Crystal	Space group	Case	Method	Remark	Average volume per atom [Å³ per atom]	measured
tetragonal gallium aluminum phosphide (GaAlP2)	No. 115	biaxially strained by +1.5% in the (001) plane	GFN1-xTB (tight binding)	-	22.3	-
monoclinic chromium manganese oxide (Cr5MnO12)	No. 5	-	PBE+U	-	13.5	-
double perovskite AgBa2O6I	-	under 9 GPa	PBE+D3(BJ)	-	14.3	-
cubic STO	No. 221	-	DFT (PBE)	-	12.2	volume = 11.91 Å³/atom (diffraction)
B2 PtSc	-	-	DFT (PBE)	-	18.0	volume = 17.45 Å³/atom (diffraction)
rhombohedral Fe-Cd-Sn compound Fe3CdSn	No. 160	biaxially strained by -0.75% in the (0001) plane	PET-OMat-S (machine-learned potential)	-	15.8	-
rhombohedral Al2PAs	No. 160	biaxially strained by +1.5% in the (0001) plane	GFN1-xTB (tight binding)	-	21.9	-
1T-hafnium disulfide	-	biaxially strained by -3.6% in the (0001) plane	DFT-LDA	-	19.5	-
Heusler Fe2MnGe	-	-	DFT-LDA	-	10.7	-
trigonal Zn5CdS4Se2	No. 156	uniaxially strained by -0.8% along [1-100]	Stillinger-Weber (force field)	-	21.5	-
anatase-type zirconium dioxide	No. 141	-	MACE-MPA-0 (machine-learned potential)	-	15.0	ZrO2 (P21/c): volume = 11.74 Å³/atom (diffraction)
rhombohedral Sn4S7Se	No. 160	-	MACE-MPA-0+D3(BJ) (machine-learned potential)	-	23.1	-
rhombohedral ZnMgSiGeO6	No. 146	biaxially strained by +1.5% in the (0001) plane	PET-OMat-S+D3(BJ) (machine-learned potential)	-	9.7	-
Ga3NPAs	P3m1	+1.2% biaxial strain in the (11-20) plane	PET-OMAD-S (machine-learned potential)	-	18.1	-
rhombohedral B2CS	No. 160	-	PET-OMat-S (machine-learned potential)	-	9.1	-
monoclinic Hg-Pb-Sn compound HgPb2Sn	No. 8	-	DFT (PBEsol)	-	27.5	-
rhombohedral sodium indium selenide (NaInSe2)	No. 166	uniaxially strained by +1.2% along [1-100]	PET-OMat-S+D3(BJ) (machine-learned potential)	-	23.8	unstrained NaInSe2 (R-3m): volume = 23.79 Å³/atom (diffraction)
tetragonal strontium copper hafnium oxide (SrCuHfO4)	No. 107	under 5 GPa	PET-OMat-S (machine-learned potential)	-	12.2	-
PbAl2ZrO6	R32	-	MACE-MPA-0 (machine-learned potential)	-	10.9	-
tetragonal cobalt iron nitride (CoFeN2)	No. 115	biaxially strained by +1.6% in the (001) plane	PET-OMat-S (machine-learned potential)	-	9.6	-
rhombohedral Cd2SSe	No. 160	R3m chemical order, 12% hetero-pairs	DFT (PBE)	-	27.9	-
monoclinic tungsten molybdenum nitride (WMo3N4)	No. 12	biaxially strained by +1.2% in the (100) plane	r2SCAN meta-GGA	-	10.2	-
rhombohedral PI3 (phosphorus triiodide)	No. 148	-	MACE-MPA-0+D3(BJ) (machine-learned potential)	doubtful: it relaxed to a cell whose proportions differ from the given one's by over 8%	33.1	-
trigonal Zn2Cd2S3Se	No. 156	biaxially strained by +1.5% in the (0001) plane	MACE-MPA-0 (machine-learned potential)	-	24.5	-